First-principles data

formula & symmetry & system & method & remark & result & lab value \\
\hline
NaHSO4 & P21/c & - & SCAN & doubtful & reciprocal of the direction-averaged inverse hole effective mass 8.263 m_0 & - \\
cubic RbPbI3 & No. 221 & - & HSEsol & - & computed band gap 1.9 eV & - \\
AuCuSn2 & P-3m1 & +1.5% uniaxial strain along [1-100], other dimensions held & revPBE+D3(BJ) & doubtful: the k-mesh, or the interpolation on it, may be too coarse & density of electronic states g(E) within roughly 0.2 eV on either side of the Fermi level 0.319 states/eV per atom; mean carrier speed at the Fermi energy 11.35 10⁵ m/s & - \\
orthorhombic Fe-Co compound FeCo7 & No. 35 & - & MACE-MPA-0 (machine-learned potential) & - & minimum optical phonon frequency ω_min at the Γ point (imaginary modes negative) 110.3 cm^-1 & - \\
Co3Ni2Si10 & C2/m & +2.25% shear strain between [100] and [010] & DFT-PBE & - & density of electronic states g(E) within roughly 0.4 eV on either side of the Fermi level 0.205 states/eV per atom & - \\
orthorhombic AlB3N3Sb & No. 25 & - & vdW-DF-C09 & - & V/N 17 Å³ per atom & - \\
trigonal Ga6As2PSb3 & No. 157 & - & SevenNet-l3i5 (machine-learned potential) & - & bulk elastic modulus 48 GPa & - \\
tetragonal cesium platinum chloride Cs2PtCl4 & No. 123 & - & DFT-PBEsol & - & computed direct band gap 2.093 eV & - \\
AlGa3N4 & P3m1 & -1.5% uniaxial strain along [11-20] & AM05 & - & V/N 11 Å³ per atom & - \\
layered α-LiAlO2 & - & - & rigid-ion Morse (force field) & without LO-TO splitting & maximum zone-center phonon frequency (no LO-TO splitting) 849 cm^-1 & - \\
tetragonal titanium vanadium carbide TiVC2 & No. 123 & on the lattice of TiNbC2 & DFT-PBE & - & avg. NN distance r_NN 2.200 Å; average of the 6 shortest interatomic distances from the V site 2.208 Å & - \\
monoclinic ordered In0.25Al0.5Ga0.25As0.75Sb0.25 & No. 8 & Cm order with 54% unlike pairs & DFT-r2SCAN & - & unit-cell parameter a 13.87 Å; lattice parameter b 4.169 Å; c-axis lattice parameter 7.224 Å; ρ 4.721 g cm⁻³; avg. NN distance r_NN 2.500 Å & - \\
α-TiNBr & No. 59 & -0.75% biaxial strain in the (001) plane & DFT (LDA) & - & V/N 17 Å³ per atom & unstrained TiNBr (Pmmn): volume 18.26 Å³/atom (diffraction) \\
quartz (SiO2) & No. 152 & -2% biaxial strain in the (0001) plane & non-SCC DFTB (tight binding) & - & total energy per atom referenced to zero strain 2.419 meV/atom; ⟨σ_∥⟩ (tension positive) -1.655 GPa & - \\
tetragonal ordered Zn0.5Cd0.5O & No. 123 & - & MACE-MPA-0 (machine-learned potential) & - & V/N 12 Å³ per atom & - \\
InAlAsSb & P3m1 & -3% uniaxial strain along [11-20], other dimensions held & PBEsol+D3 & - & density of electronic states g(E) within roughly 0.2 eV on either side of the Fermi level 0.051 states/eV per atom & - \\
tetragonal lead niobium tin oxide Pb2NbSnO6 & No. 123 & - & DFT-PBEsol & - & unit-cell parameter a 4.077 Å; c-axis lattice parameter 8.145 Å; ρ 8.857 g cm⁻³; avg. NN distance r_NN 2.182 Å & - \\
orthorhombic GeSi2O6 & No. 21 & +2% biaxial strain in the (100) plane & DFT-PBEsol & doubtful & shortest center-to-vertex distance in the Ge coordination polyhedron 1.756 Å; longest center-to-vertex distance in the Ge coordination polyhedron 1.756 Å & - \\
Si2CO2 & I-4m2 & - & MACE-MPA-0+D3(BJ) (machine-learned potential) & doubtful: it relaxed to a cell whose proportions differ from the given one's by over 8% & Voigt–Reuss–Hill shear modulus 35.92 GPa; polycrystalline Young's modulus (Hill) 93.35 GPa; second-order elastic constant C11 306.0 GPa; second-order elastic constant C12 -9.12 GPa; second-order elastic constant C13 22.36 GPa; second-order elastic constant C33 95.46 GPa & - \\
villiaumite (NaF) & - & - & DFT-PBEsol & - & ρ 2.813 g cm⁻³; avg. NN distance r_NN 2.314 Å; unit-cell parameter a 4.628 Å; average of the 6 shortest interatomic distances from the Na site 2.314 Å & density 2.8 g/cm³ (villiaumite, mineral specific gravity), a = 4.634 Å (villiaumite, rock salt, 298 K, X-ray diffraction) \\
beta-NaS & P63/mmc & at 6 GPa & PBE+D3(BJ) & - & average ε_∞ 4.576; long-wavelength refractive index n_∞ averaged over polarisation directions 2.139 & - \\
tetragonal PbSnSSe & No. 123 & +2% uniaxial strain along [110] & DFT-PBE & - & V/N 28 Å³ per atom & - \\
trigonal ordered Cd0.5Zn0.5Te & No. 156 & - & DFT-PBE & - & V/N 33 Å³ per atom & - \\
AgSbV2O6 & R3 & - & CHGNet 0.3.0 (machine-learned potential) & without LO-TO splitting & maximum zone-center phonon frequency (no LO-TO splitting) 641 cm^-1 & - \\
tetragonal strontium mercury hydride Sr2HgH6 & No. 139 & - & PET-OMAD-S (machine-learned potential) & - & second-order elastic constant C44 22.45 GPa; Poisson's ratio from the Hill-averaged bulk and shear moduli 0.282; longitudinal acoustic velocity (polycrystalline average) 3.388 km/s; transverse wave speed c_T in a polycrystalline solid 1.868 km/s; Debye temperature (elastic) 268.0 K & - \\
cubic indium tungsten oxide InWO3 & No. 221 & started as Pm-3m & DFT-PBE & doubtful & density of electronic states g(E) within roughly 0.4 eV on either side of the Fermi level 0.264 states/eV per atom & - \\
Pb2Sn2Se2TeS & P4/mmm & - & PET-MAD-S 1.6 (machine-learned potential) & - & V/N 29 Å³ per atom & - \\
trigonal Hf3SiNb2N6 & No. 164 & - & MACE-MPA-0 (machine-learned potential) & - & Voigt–Reuss–Hill shear modulus 93.21 GPa; polycrystalline Young's modulus (Hill) 248.3 GPa; second-order elastic constant C11 332.5 GPa; second-order elastic constant C12 181.4 GPa; second-order elastic constant C13 202.5 GPa; second-order elastic constant C33 396.8 GPa & - \\
WTe2 & - & sheet, -1.6% uniaxial strain in its plane, at right angles to a shortest lattice vector & HSE06@PBE & doubtful: the step to a band edge, which was taken from another method's bands, may not hold here & computed band gap 1.7 eV & - \\
cubic NaSr2O6Br & No. 225 & on the lattice of NaSr2O6I & PBE+D3(BJ) & - & computed band gap 0.9 eV & - \\
orthorhombic titanium silicide TiSi & No. 65 & - & DFT-r2SCAN & - & unit-cell parameter a 3.636 Å; lattice parameter b 4.179 Å; c-axis lattice parameter 3.798 Å; ρ 4.370 g cm⁻³; avg. NN distance r_NN 2.629 Å & TiSi (orthorhombic, Pnma): density 4.32 g/cm³ (theoretical density) \\
TaNbC2 & P-6 & - & DFT-PBEsol & - & ρ 10.37 g cm⁻³; avg. NN distance r_NN 2.152 Å; unit-cell parameter a 5.248 Å; c-axis lattice parameter 6.003 Å; average of the 5 shortest interatomic distances from the C site 2.178 Å & - \\